- AlZr4N3 in P63/mmc: r2SCAN cell volume per atom 14 A^3/atom
- orthorhombic TaBSe in Cmcm: r2SCAN cell volume per atom 15 A^3/atom
- tetragonal GaZr₂ in I4/mcm: r2SCAN cell volume per atom 20 A^3/atom; vs experiment: volume = 20.39 Å³/atom (diffraction)
- Rb2CdSnTe4 in I-42m: r2SCAN cell volume per atom 37 A^3/atom
- Ca2TiWO6 in P21/c: r²SCAN+U+rVV10 cell volume per atom 12 A^3/atom
- CaSc2Te3 in P-3m1: r²SCAN+rVV10 cell volume per atom 27 A^3/atom
- hexagonal MoTi₄C₅ in P6₃/mmc: r2SCAN cell volume per atom 10 A^3/atom
- monoclinic Nb₂NiMg₂O₈ in C2/c: r2SCAN cell volume per atom 11 A^3/atom
- cubic Co₇Sc₄Ge₆ in Im3̄m: r2SCAN cell volume per atom 14 A^3/atom
- orthorhombic NdPr₂Si₄ in Immm: rev-vdW-DF2 cell volume per atom 23 A^3/atom
- monoclinic ZrMg₂ in C2/m: r2SCAN cell volume per atom 22 A^3/atom
- orthorhombic NiMgP in Pnma: r2SCAN cell volume per atom 13 A^3/atom
- V4CrOs in Cmmm: r2SCAN cell volume per atom 13 A^3/atom
- hexagonal SnAg₆Mg in P6̄m2: r²SCAN+rVV10 cell volume per atom 18 A^3/atom
- tetragonal WTi₂B₂ in P4/mbm: r2SCAN cell volume per atom 11 A^3/atom
- orthorhombic Cd₂Cu in Fddd: r2SCAN cell volume per atom 18 A^3/atom
- cubic Ga₁₂MnY₄ in Im3̄m: r2SCAN cell volume per atom 19 A^3/atom
- orthorhombic AlTi₃O in Cmcm: r2SCAN cell volume per atom 14 A^3/atom
- hexagonal Al₂NiHf₆ in P6̄2m: r2SCAN cell volume per atom 19 A^3/atom
- rhombohedral NbNaN₂ in R3̄m: r2SCAN cell volume per atom 12 A^3/atom
- Cs2GeTe3 in C2/m: r²SCAN+rVV10 cell volume per atom 44 A^3/atom
- monoclinic V₂ScO₆ in Cm: r²SCAN+U cell volume per atom 13 A^3/atom
- tetragonal AlInTe₂ in I4/mcm: r²SCAN+rVV10 cell volume per atom 30 A^3/atom
- YAsTe in Pnma: r²SCANh cell volume per atom 25 A^3/atom
- TaNb2Au in Cmmm: LDA cell volume per atom 17 A^3/atom
- tetragonal CuY₅Te₄ in I4/m: r2SCAN cell volume per atom 28 A^3/atom
- tetragonal Zn₂GeS₄ in I4̄2m: HSE06 cell volume per atom 22 A^3/atom
- orthorhombic Ti₂PbCaO₆ in Pmc2₁: PBEsol cell volume per atom 12 A^3/atom
- layered perovskite Ti₂Ca₃O₇: HSE06 cell volume per atom 12 A^3/atom
- Mg3VO4 in Pm-3m: r²SCAN+U cell volume per atom 10 A^3/atom
- monoclinic ZrRb₂Te₃ in P2₁/c: r²SCAN+rVV10 cell volume per atom 38 A^3/atom
- triclinic U₃Pb₈Te₅O₃₂ in P1̄: HSE06 cell volume per atom 15 A^3/atom